PBE+D3(BJ) run on BiMnSbTe4 (R3m), atomically thin sheet, number of layers: 1 finished: energy of cleavage = 0.46 J/m^2
PET-OMAD-S (machine-learned potential) run on In2Sc3N5 (C2/m) finished: lowest Γ-point phonon frequency excluding acoustic modes (imaginary reported as negative) = 116.2 1/cm
RPBE run on SiO2 (I-4), neutral Si-site vacancy, 36-atom simulation cell finished: calculated largest eigenvalue gap in the neighborhood of the Fermi level = 3.644 eV, calculated HOMO-LUMO energy gap ΔEHL = 3.644 eV [lab value: undoped SiO2 (phase not stated): band gap 9.0 eV (300 K)]
DFT (r2SCAN) run on monteponite (CdO), (110) slab, thickness t = 8.3 Å finished: average distance from each atom to its closest neighbor = 2.297 Å, slab thickness between the outermost nuclei = 6.520 Å, smallest interatomic separation = 2.272 Å
DFT-PBE run on In6Sb3PAs2 (P3m1) (remark: doubtful: the cell and its end members may not have kept one structure) finished: E_mix (ref. In3P2As and In3Sb2As, both P3m1) = 18.70 meV/atom
Stillinger-Weber (force field) run on Cd2ZnSSe2 (Cm) finished: V/N = 25.0 Å³/atom
DFT (LDA) run on 3R-MoSSe (R3m) finished: enthalpy of formation = -0.89 eV per atom
DFT-PBEsol run on Mo4S6TeSe, sheet (remark: doubtful) finished: CBM depth below vacuum = 4.12 eV
DFT (r2SCAN) run on Cs2SiCl3F3 (Fmm2) finished: density ρ = 3.224 g/cm^3, average distance from each atom to its closest neighbor = 2.265 Å, a-axis length = 9.461 Å, b lattice parameter = 10.03 Å, c = 9.924 Å, ⟨dNN⟩ for F = 1.672 Å
DFT-PBE run on rock-salt TaC (Fm-3m), (001) surface, 4.4 Å film finished: work function φ = 3.25 eV [lab value: work function 4.3 eV ((001) face, experiment quoted from Aizawa)]
WC run on NiFe2Co (P-6m2) finished: near-Fermi-level density of states (DOS, window half-width ≈ 0.4 eV) = 1.285 states/eV per atom, spin polarization near EF = -37.64 %, maximum site-projected spin moment = 2.402 Bohr magnetons
DFT-PBEsol run on BaSrHfTiO6 (Pmm2) (remark: doubtful: it includes the strain energy of another functional's geometry) finished: enthalpy of formation = -3.29 eV per atom
DFT-PBE run on GeSb2S2Te2, neutral Te-on-S antisite defect (3-fold site) in a sheet, supercell size: 28 atoms, reference: pure elements finished: E_f = 0.02 eV
HSE06@PBE run on MgSiO3 (C2/m) finished: calculated direct band gap = 6.810 eV [lab value: MgSiO3 (enstatite, Pbca): band gap 8.8 eV (300 K, normal-incidence specular reflectance)]
DFT-PBEsol run on TiHfPbSrO6 (I-4), substitutional Ni on the Ti site, 1/4 substitution finished: calculated largest eigenvalue gap in the neighborhood of the Fermi level = 1.141 eV, calculated HOMO-LUMO energy gap ΔEHL = 0.489 eV
DFT (LDA) run on C (Fd-3m), B substituting for C, 1 in 54 (remark: doubtful) finished: substitution energy = 1.20 eV
r2SCAN+D3(BJ)-ATM run on Mg2Zn2SnSiO8 (Imm2) (remark: doubtful) finished: orientationally averaged effective hole mass (harmonic average) = 1.391 m_0
DFT-PBEsol run on PbF2 (P2_12_12_1), (001) slab, thickness t = 16.1 Å finished: CBM depth below vacuum = 2.43 eV
DFT-PBEsol run on Ni2GeSi (Pmn2_1), (100) slab, thickness t = 10.1 Å finished: average distance from each atom to its closest neighbor = 2.278 Å, slab thickness between the outermost nuclei = 8.563 Å, smallest interatomic separation = 2.224 Å
DFT-PBEsol run on SnTiCo2O6 (R3) finished: calculated band-gap energy = 0.00 eV
DFT-PBEsol run on AlScY2O6 (R-3), neutral Al-site vacancy, 40-atom simulation cell finished: total spin magnetic moment of the cell = 2.918 Bohr magnetons, maximum site-projected spin moment = 0.220 Bohr magnetons
DFT-PBE run on Nb2C (P-3m1), substitutional S on the C site, 11.1% S-doped finished: a-axis length = 3.169 Å, c = 4.985 Å, average bond length at the dopant site (6 nearest neighbors) = 2.337 Å, relative change in mean atomic volume = 2.473 %
DFT (LDA) run on L12 LaSn3 (Pm-3m), neutral La interstitial, 32-atom cell finished: near-Fermi-level density of states (DOS, window half-width ≈ 0.4 eV) = 0.533 states/eV per atom
DFT-PBE run on Pb6SeTe5 (P-1), As substituting for Te (site 2 of 3), 1 in 10 finished: a-axis length = 4.546 Å, b lattice parameter = 7.865 Å, c = 12.13 Å, average bond length at the dopant site (6 nearest neighbors) = 3.051 Å, relative change in mean atomic volume = -2.354 %